First-principles data

formula	space group	system	observed	method	remark	result
HfAu5	C2/m	(100) surface, 8.8 Å film	-	BEEF-vdW	doubtful: it includes the strain energy of another functional's geometry	surface energy per unit area 0.9 J/m2
Ti3V5Cr16	P-43m	-	-	PBEsol	-	cell volume per atom 12 A^3/atom
GeS	Amm2	-	GeS (Pnma): volume 20.48 Å³/atom (diffraction)	rev-vdW-DF2	-	cell volume per atom 21 A^3/atom
Ca2O2Cl3	C2/m	(010) surface plane, d_slab = 4.0 Å	-	r²SCAN	-	surface energy per unit area 0.3 J/m2
Li2MgZrSe4	P2/m	-	-	TASK	-	CBM effective mass 0.48 m0
Pt6GaGe	I-42m	neutral Ga vacancy, relative to the pure elements, supercell of 32 atoms	-	TM	doubtful: it includes the strain energy of another functional's geometry	energy of formation 3.2 eV
ordered SrAg2Te0.5S1.5	Amm2	-	-	PET-MAD-S 1.6+D3(BJ) (machine-learned potential)	doubtful: the cell and its end members may not have kept one structure	excess enthalpy over a mechanical mixture of I4/mmm SrAg2Te2 and I4/mmm SrAg2S2 24.93 meV atom⁻¹
SrFeCoSi2	I-4m2	-	-	HSE06	doubtful: it includes the strain energy of another functional's geometry	formation enthalpy -0.1 eV/atom
Mo3Co	Pm-3n	-	-	AM05+SOC	-	calculated E_gap 0.0 eV
HfPt2NiSi4	Pm	Au atom occupying a Pt lattice site (9-fold site), site fraction 1/8	-	r²SCAN	-	D(E) averaged from about 0.4 eV below to about 0.4 eV above EF 0.335 states/eV per atom
Hf3Ta2NbC6	P3m1	-	-	HSE06	-	D(E) averaged from about 0.4 eV below to about 0.4 eV above EF 0.203 states/eV per atom
PbSe2	Pnnm	neutral Se vacancy, 24-atom cell	-	PBEsol	-	calculated max. energy gap near EF 0.483 eV; calculated energy gap between occupied and unoccupied states 0.483 eV